Calculated properties

According to HSE06@PBE, h-BN (P63/mmc) (at 2 GPa) has a theoretical minimum direct band gap of 4.573 eV. Measurements on BN (hexagonal (h-BN), P63/mmc) find a smallest direct gap of 6.4 eV (film, 300 K, photocurrent spectroscopy).
According to GLLB-SC, Mg3P2 (Pn-3m) has a theoretical minimum direct band gap of 2.563 eV. Measurements on Mg3P2 (Ia-3) find a band gap of 1.6 eV (approximate value).
At the B3LYP level, Ge5Si3 (Cm) (uniaxial [010] strain of -3%) shows a theoretical minimum direct band gap of 1.125 eV.
At the HSE03 level, Al5NP2As2 (R3m) (on the lattice of Ga5NP2As2) shows a theoretical minimum direct band gap of 0.558 eV.